Calculated properties

Calculations on B19 VPt (Pmma) (+1.2% uniaxial strain along [100]) with r²SCAN yield a lattice constant a of 4.435 Å, a lattice constant b of 2.678 Å, a lattice constant c of 4.759 Å, a density of 14.45 g/cm³, a mean distance to the nearest neighbour of 2.678 Å and a shortest distance from Pt to its first shell of neighbours of 2.678 Å. As measured, VPt (Pmma) has a = 4.42 Å (on the paper's own axes). With HSE, we obtain for Ca2NiPdO6 (R3) a lattice constant a of 5.225 Å, a lattice constant c of 14.97 Å, a density of 4.803 g/cm³ and a mean distance to the nearest neighbour of 1.960 Å. With r²SCAN, we obtain for Zr4FeCu3 (P4/mmm) a lattice constant a of 3.250 Å, a lattice constant c of 12.98 Å, a density of 7.402 g/cm³ and a mean distance to the nearest neighbour of 2.803 Å. Calculations on TaNb₂VN₄ (Pmm2, #25) (+1% (001) biaxial strain) with r²SCAN yield a lattice constant a of 2.938 Å, a lattice constant b of 5.711 Å, a lattice constant c of 4.991 Å, a density of 9.393 g/cm³, a mean distance to the nearest neighbour of 2.180 Å and a shortest distance from V to its first shell of neighbours of 2.169 Å. With r²SCAN, we obtain for TaTiSi₄ (P2/c, #13) (+1.5% (100) biaxial strain) a lattice constant a of 4.784 Å, a lattice constant b of 8.417 Å, a lattice constant c of 4.991 Å, a density of 6.502 g/cm³, a mean distance to the nearest neighbour of 2.548 Å and a shortest distance from Ta to its first shell of neighbours of 2.595 Å. Calculations on MoRuCo4 (F-43m) with GGA-PBEsol yield a lattice constant a of 6.526 Å and a mean distance from the Mo site to its 16 nearest neighbours of 2.736 Å. With GGA-PBEsol, we obtain for EuSrTi₂O₆ (I4̄2m, #121) a lattice constant a of 5.456 Å, a lattice constant c of 7.842 Å, a density of 6.135 g/cm³, a mean distance to the nearest neighbour of 2.073 Å, a shortest distance from Sr to its first shell of neighbours of 2.570 Å and a longest distance from Sr to its first shell of neighbours of 2.954 Å. With r²SCAN, we obtain for CaMgZn₂Al₂ (P3̄m1, #164) a lattice constant a of 4.407 Å, a lattice constant c of 7.060 Å, a density of 3.484 g/cm³ and a mean distance to the nearest neighbour of 2.729 Å. With r²SCAN, we obtain for Ti₃SnO₈ (P2, #3) (uniaxial [100] strain of -0.75%) a lattice constant a of 4.570 Å, a lattice constant b of 5.611 Å, a lattice constant c of 4.995 Å, a density of 5.061 g/cm³, a mean distance to the nearest neighbour of 1.905 Å and a shortest distance from Ti to its first shell of neighbours of 1.860 Å. With r²SCAN+D3(BJ), we obtain for Pb₄H₆Cl₁₀Si₄ (P1̄, #2) (uniaxial [100] strain of -3.6%) a lattice constant a of 6.553 Å, a lattice constant b of 9.614 Å, a lattice constant c of 9.929 Å, a density of 3.612 g/cm³, a mean distance to the nearest neighbour of 1.935 Å and a shortest distance from Pb to its first shell of neighbours of 1.763 Å. With rVV10, we obtain for SiS (Cmc2₁, #36) (uniaxial [100] strain of +0.75%) a lattice constant a of 3.383 Å, a lattice constant b of 13.35 Å, a lattice constant c of 3.972 Å, a density of 2.228 g/cm³, a mean distance to the nearest neighbour of 2.185 Å and a shortest distance from S to its first shell of neighbours of 2.185 Å. When unstrained SiS (phase not stated) is measured, the density is 1.85 g/cm³. Calculations on Nb2MoWSe8 (Pm) (+1% biaxial strain in the (001) plane) with r²SCAN+D3(BJ) yield a lattice constant a of 5.919 Å, a lattice constant b of 3.417 Å, a lattice constant c of 12.87 Å, a density of 7.085 g/cm³, a mean distance to the nearest neighbour of 2.564 Å and a shortest distance from W to its first shell of neighbours of 2.544 Å.